First-principles data

## tetragonal HfGeSi₂O₈ (space group I4̄m2, No. 119)
HSE06@PBE results
calculated band-gap energy: 3.3 eV

## orthorhombic Sn₄ZnMgO₁₀ (space group Amm2, No. 38)
SevenNet-0 (machine-learned potential) results
remark: without LO-TO splitting
top zone-centre optical mode: 699 1/cm

## hexagonal Nb₃WS₈ (space group P6̄m2, No. 187), +1% biaxial strain in the (0001) plane
r2SCAN results
remark: doubtful
electronic DOS in a window of about ±0.4 eV centered on the Fermi energy: 0.504 states/eV per atom

## Sr2SnRuO6 (space group I4/m)
PBE results
formation energy from the elements: -2.0 eV per atom

## monoclinic magnesium acetylide (MgC₂) (space group C2/c, No. 15)
RPBE results
calculated minimum vertical band gap: 3.384 eV

## trigonal PtK₂C₂ (space group P3̄m1, No. 164), +5.4% shear strain between [11-20] and [1-100]
PBEsol results
energy relative to the unstrained structure: 2.446 meV/atom
τ: 0.608 GPa

## rhombohedral MoV₂NbSe₆ (space group R3, No. 146)
RPBE results
remark: doubtful
magnetic moment: 0.2 μB/atom

## cubic copper (Cu) (space group Fm3̄m, No. 225), at 4 GPa
LDA results
electronic DOS in a window of about ±0.2 eV centered on the Fermi energy: 0.292 states/eV per atom
mean Fermi velocity ⟨v_F⟩: 11.06 10⁵ m/s

## rhombohedral ZnHgSeTe (space group R3m, No. 160)
Stillinger-Weber (force field) results
V/N: 28 Å³/atom

## monoclinic ordered GaP₀.₂₅As₀.₇₅ (space group Pc, No. 7)
PBEsol results
V/N: 22 Å³/atom

## trigonal ZnCd₂Te₃ (space group P3m1, No. 156), P3m1 order with 33% unlike pairs
MACE-MPA-0 (machine-learned potential) results
V/N: 34 Å³/atom

## trigonal Sn₂Ge₅Pb (space group P3m1, No. 156)
LDA results
electronic DOS in a window of about ±0.2 eV centered on the Fermi energy: 0.246 states/eV per atom

## ZrSiO4 (space group F-43m)
PBE results
K_0: 103 GPa
experiment: ZrSiO4 (phase not stated): bulk modulus = 228 GPa

## CoAg2Cu2 (space group R3m), +1% biaxial strain in the (0001) plane
MACE-MPA-0 (machine-learned potential) results
V/N: 15 Å³/atom

## monoclinic PtIrSi₂ (space group P2₁/m, No. 11), -3.6% biaxial strain in the (001) plane, other dimensions held
r2SCAN results
electronic DOS in a window of about ±0.2 eV centered on the Fermi energy: 0.115 states/eV per atom

## rhombohedral Zn₂Ge₂N₃Cl₃ (space group R3, No. 146)
PET-OMAD-S (machine-learned potential) results
remark: without LO-TO splitting
top zone-centre optical mode: 713 1/cm

## rhombohedral nickel oxide (NiO) (space group R3̄m, No. 166)
PBEsol results
V/N: 9 Å³/atom
experiment: NiO (Fm-3m): volume = 9.11 Å³/atom (diffraction)

## InAlSb2 (space group P-4m2)
LDA results
K_0: 53 GPa

## tetragonal MoTiSr₂O₆ (space group I4/m, No. 87), +1% biaxial strain in the (110) plane
HSE06 results
maximum local spin moment: 0.921 μB

## tetragonal AgTi₂ (space group I4/mmm, No. 139), at 3 GPa
PET-OMat-S (machine-learned potential) results
V/N: 17 Å³/atom

## aluminum monoselenide (AlSe), two-dimensional (2D) nanosheet, on the lattice of GaSe
r2SCAN results
hole eff. mass (directional harmonic avg.): 2.683 m₀

## AsSbSTe₂, two-dimensional (2D) nanosheet
PBE0@PBE results
calculated band-gap energy: 1.7 eV

## tetragonal Ru₂CaBaO₆ (space group I4̄2m, No. 121)
SevenNet-0 (machine-learned potential) results
lowest Γ-point phonon frequency excluding acoustic modes (imaginary reported as negative): -98.68 1/cm

## rhombohedral CoHfGe₂Si₂ (space group R3m, No. 160), -3% biaxial strain in the (11-20) plane
AM05 results
V/N: 15 Å³/atom